Simulation summary

compound & space group & case & functional & remark & volume [Å³ per atom] & experimental value \\
\hline
Ta$_3$Co$_2$Cu$_3$ & No. 189 & - & EAM (force field) & - & 14.2 & - \\
1T'-TaTe$_2$ & - & +3% equibiaxial strain in (100) & rev-vdW-DF2 & - & 27.2 & unstrained TaTe2 (C2/m): volume 26.32 Å³/atom (diffraction) \\
ScZrNi$_4$Al$_2$ & No. 187 & - & SevenNet-l3i5 (machine-learned potential) & - & 14.7 & - \\
Ni$_2$TeSe$_6$ & No. 162 & - & TM & doubtful: it relaxed to a cell whose proportions differ from the given one's by over 8% & 21.0 & - \\
Hf2Zr2Pt3Au & Fmm2 & - & r²SCAN & - & 19.0 & - \\
Ge$_2$Bi$_2$S$_5$ & No. 164 & - & optPBE-vdW & - & 24.4 & - \\
Mn$_2$Fe$_2$Co$_3$ & No. 8 & - & r²SCAN & doubtful & 12.1 & - \\
Pt2Co5Ni3 & P3m1 & - & EAM (force field) & - & 11.7 & - \\
TiAlCu3 & R-3m & R-3m order with 57% unlike pairs & SevenNet-0 (machine-learned potential) & - & 13.3 & - \\
NbTe$_2$ & No. 205 & - & rev-vdW-DF2 & - & 27.0 & NbTe2 (C2/m): volume 26.20 Å³/atom (diffraction) \\
MgLa$_3$Ru & No. 221 & - & MACE-MPA-0 (machine-learned potential) & - & 34.0 & - \\
Fr$_4$AuBr$_3$ & No. 65 & - & GGA-PBEsol & - & 48.6 & - \\
Au$_{12}$In$_3$Sn & No. 123 & - & HSEsol & - & 17.9 & - \\
VGaGe & P3112 & - & GGA-PBEsol & - & 14.3 & - \\
GaAlNBi & P3m1 & - & PET-MAD-S 1.6 (machine-learned potential) & - & 19.8 & - \\
CaEuMg$_4$Cu$_4$ & No. 2 & - & HSE12s & - & 22.8 & - \\
ordered Sn$_{0.75}$Si$_{0.75}$Ge$_{0.5}$C & No. 8 & +0.8% equibiaxial strain in (001) & GGA-PBEsol & - & 16.5 & - \\
CsBiCl6 & R-3m & - & GGA-PBEsol & - & 33.9 & - \\
BaVMnP$_2$ & No. 119 & - & GGA-PBEsol & doubtful & 18.6 & - \\
Cd$_3$Zn$_3$SeTe$_5$ & No. 10 & under 3 GPa & GGA-PBEsol & - & 23.0 & - \\
NiSi$_2$P$_3$ & No. 44 & under uniaxial strain of +1.5% in the [001] direction & GGA-PBEsol & - & 17.1 & - \\
RbCO & No. 139 & - & LDA & - & 16.9 & - \\
Mg2CdZnS4 & Cm & at 1.5 GPa & CHGNet 0.3.0 (machine-learned potential) & - & 22.5 & - \\
TiNi$_2$B$_4$ & No. 71 & - & GGA-PBEsol & - & 8.1 & - \\